Compound	Space group	System	Method	Remark	Result	lab value
B2 IrAl	Pm-3m	-	PET-OMATPES (a learned potential that was trained on r2SCAN), at its own relaxed structure and not DFT's	-	volume 13.4 Å3/atom	-
CZSiS	Pmn2_1, #31	-	AM05	-	computed band gap Eg 1.42 eV	band gap 2.94 eV (orthorhombic, wurtzite-derived)
BaGa2Ge2O8	P2_1/c, #14	-	PBE0	of the electrons alone, at long wavelengths	n 1.65; refractive index anisotropy (Δn) 0.0220	-
tetragonal silver indium disulfide	-	-	RPBE	-	volume 26.4 Å3/atom	volume 24.16 Å³/atom (diffraction)
Heusler Co2MnSi	-	-	vdW-DF3-opt2	-	volume 10.9 Å3/atom	volume 11.09 Å³/atom (diffraction)
CaC2-type lutetium dicarbide	I4/mmm, #139	-	SCAN	-	volume 12.6 Å3/atom	-
chalcopyrite silver aluminum ditelluride	-	-	hybrid DFT (HSE06)	-	heat of formation -0.50 eV/atom	-
vanadyl molybdate	P4/n, #85	-	optB88-vdW	-	volume 13.5 Å3/atom	volume 13.30 Å³/atom (diffraction)
NaBa2Cu3S5	C2/m	-	hybrid DFT (HSE06)	-	heat of formation -1.18 eV/atom	-
EuMnO3	Pnma	-	LAK	-	total magnetic moment per atom 2.00 μ_B/atom	-
chalcopyrite cadmium germanium diarsenide	-	based on the r²SCAN-rVV10 crystal structure	HISS	-	computed minimum direct energy gap 0.85 eV	band gap 0.53 eV (chalcopyrite, 298 K)
cubic double perovskite barium magnesium tungstate	-	using the r²SCAN-relaxed structure	HISS	-	computed minimum direct energy gap 5.08 eV	-
beta-lithium metagallate	-	-	r2SCAN+D3	-	electronic part of the relative permittivity (εel) 3.11	electronic permittivity 3.03 (along a, by spectroscopic ellipsometry)
AgNbO3	Pbcm	-	SCAN	-	volume 12.2 Å3/atom	volume 12.15 Å³/atom (292 K, diffraction)
gadolinium copper oxide	I4/mmm, #139	using the r²SCAN-relaxed structure	r2SCAN with independent particles and r2SCAN's gap	at long wavelengths	n 2.72; refractive index anisotropy (Δn) 0.849	-
DyCuGe	P6_3mc, #186	-	AM05	-	longitudinal wave velocity vl 4.52 km/s; S-wave velocity VS 2.67 km/s; Debye temperature θD 333 K	-
TmZn	Pm-3m	-	BLYP	-	lattice parameter along the a axis 3.568 Å	a = 3.516 Å (CsCl type, 298 K)
CsSnI3	Pnma	-	hybrid DFT (HSE06)	it relaxed far from the starting structure	computed minimum direct energy gap 1.22 eV	-
chalcopyrite zinc tin diphosphide	I-42d, #122	-	DFT (PBEsol)	-	computed minimum direct energy gap 0.80 eV	band gap 1.66 eV (298 K, direct)
stannite copper cobalt tin sulphide	-	using the r²SCAN-relaxed structure	LC-ωPBE	-	computed band gap Eg 6.30 eV	-
zinc-blende GaP	F-43m	-	vdW-DF3-opt2	-	longitudinal wave velocity vl 6.02 km/s; S-wave velocity VS 3.55 km/s; Debye temperature θD 425 K	longitudinal speed of sound 6.32 km/s (298 K), transverse speed of sound 3.75 km/s, Debye temperature 446 K (sphalerite)
CeOs4P12	Im-3	-	revPBE	-	total magnetic moment per atom 0.00 μ_B/atom	-
Co3Sn2S2	R-3m, #166	-	DFT (r2SCAN)	-	lattice parameter along the a axis 5.360 Å; lattice parameter c 13.020 Å	a = 5.361 Å (rhombohedral, 180 K)
zincblende manganous sulfide	-	-	HSEsol	-	volume 21.4 Å3/atom	volume 21.95 Å³/atom (diffraction)